How well do first-principles methods describe C6H6IKO4S (P21/c)?

Volume: calculated: r2SCAN+rVV10 12.7 Å³/atom | expt.: 13.53 Å³/atom (296 K, diffraction)